Crystal; Symmetry; Theory; B0 [GPa]; experiment
Ru5Rh7; No. 38; r2SCAN+rVV10; 318; -
Bi7MnV8O32; No. 1; r²SCAN; 70; -
NiGe(BO3)2; No. 148; r2SCAN+U; 193; -
TaNi5; No. 65; r2SCAN+rVV10; 242; -
Dy2Zr2O7; No. 227; r²SCAN; 181; -
hexagonal VB2; -; r²SCAN; 296; bulk modulus 262 GPa (high-pressure X-ray diffraction)
LiGeON; No. 29; r2SCAN+rVV10; 97; -
Ti3C2As; No. 194; GGA-PBEsol; 203; -